ScNiCuAl in P$\bar{3}$m1, trigonal was studied in HSE06, where its E$_{form}$ equals -0.53 eV atom⁻¹.

ZrTeFI in P1, triclinic was studied in LDA, where its average electron effective mass equals 0.49 mₑ.

Within PBEsol, Ta$_{6}$AlGa in Amm2, orthorhombic is found to have a mean atomic volume of 16.9 Å3/atom.

NaLa$_{2}$TaO$_{6}$ in P2$_{1}$/c, monoclinic was studied in r2SCAN, where its mean atomic volume equals 13.9 Å3/atom.

Within vdW-DF, TaSn$_{2}$S$_{4}$Se$_{2}$ in C2/m, monoclinic (remark: doubtful: it includes the strain energy of another functional's geometry) is found to have an E$_{form}$ of -0.66 eV atom⁻¹.

Within SevenNet-0 (machine-learned potential), CaLaSeS in P4mm is found to have a mean atomic volume of 26.2 Å3/atom.

Experimentally, Ba2ScTaO6 (Fm-3m) has a band gap of 4.66 eV (powder, diffuse reflectance). Within AM05, Ba$_{2}$ScTaO$_{6}$ in Pmm2, orthorhombic is found to have a calculated VBM–CBM gap of 1.22 eV.

Within PET-MAD-S 1.6 (machine-learned potential), CsCd$_{4}$N$_{2}$As in P4/mmm, tetragonal is found to have a mean atomic volume of 22.4 Å3/atom.

AgIrRh$_{4}$Ni$_{2}$Al$_{8}$ in Imm2, orthorhombic was studied in optB86b-vdW, where its density of states N(E) averaged over approximately E$_{F}$ ± 0.4 eV equals 0.433 states/eV per atom.

As measured, Al4CO4 (orthorhombic) has a refractive index of 2.01 (at 589 nm, greatest principal value). Al4CO4 in Cmc21 was studied in G0W0+BSE, where its n at 589 nm including e–h interaction equals 1.853.

Within PBEsol+D3(BJ), C$_{14}$H$_{30}$Cl$_{2}$N$_{4}$O$_{8}$ in P1, triclinic (external pressure of 3 GPa) is found to have a calculated VBM–CBM gap of 4.76 eV.

Ru2AgCu3 in Amm2 (+1.5% uniaxial strain along [001]) was studied in HISS, where its density of states N(E) averaged over approximately E$_{F}$ ± 0.2 eV equals 0.491 states/eV per atom, its energy relative to the unstrained structure equals 1.405 meV per atom and its applied uniaxial stress (σ > 0 for tension) equals 2.145 GPa.

Co$_{6}$SnTeSe in I4mm, tetragonal (spin-unpolarized) was studied in r2SCAN, where its mean atomic volume equals 13.8 Å3/atom.

NbRh$_{2}$Co in P4/mmm, tetragonal was studied in LDA, where its calculated VBM–CBM gap equals 0.00 eV.

PrPtPdIn in P63mc was studied in PBEsol+SOC, where its density of states N(E) averaged over approximately E$_{F}$ ± 0.2 eV equals 2.222 states/eV per atom, its maximum site-projected spin moment equals 1.848 μ_B and its magnitude of the largest atomic orbital magnetic moment equals 1.673 μ_B.

CsMnC3N3 in Fm-3m was studied in MN15-L, where its density of states N(E) averaged over approximately E$_{F}$ ± 0.4 eV equals 0.212 states/eV per atom, its spin polarization near the Fermi level equals -100 % and its maximum site-projected spin moment equals 1.784 μ_B.

HfTa2VC3 in R3m (+2% biaxial strain in the (0001) plane) was studied in MACE-MPA-0 (machine-learned potential), where its energy relative to the unstrained structure equals 15.49 meV per atom and its mean in-plane normal stress in the tension-positive convention equals 10.01 GPa.

Within PBEsol, LaPt4Al2 in I4/mmm is found to have a calculated VBM–CBM gap of 0.00 eV.

Within LDA, Sb$_{2}$STe$_{2}$ in P2/m, monoclinic (remark: doubtful: the gap is so narrow that the bands may be crossed or inverted) is found to have a calculated VBM–CBM gap of 0.13 eV.

Within HSE06, RuAl$_{2}$ in I4/mmm, tetragonal (+0.5% uniaxial strain parallel to [001]) is found to have a mean atomic volume of 13.6 Å3/atom.

Within r2SCAN, Sr3Ag4Si2 in C2/m is found to have an average distance from the Ag site to its 3 nearest neighbors of 2.652 Å.

Within PBEsol, Na$_{2}$YLaTe$_{4}$ in P2/m, monoclinic is found to have a ρ of 5.072 g/cc, an average nearest-neighbor distance of 3.127 Å, a unit-cell parameter a of 7.745 Å, a b-axis lattice constant of 4.472 Å, a c of 7.849 Å and an angle between the a and c axes of the conventional cell of 109.2 °.

Ni2W2Si3Ge in P4mm was studied in N12-SX, where its calculated VBM–CBM gap equals 0.00 eV.

Within HISS, CH3F2NOS in P-1 (+2% biaxial strain in the (100) plane, other dimensions held) is found to have a calculated VBM–CBM gap of 7.87 eV.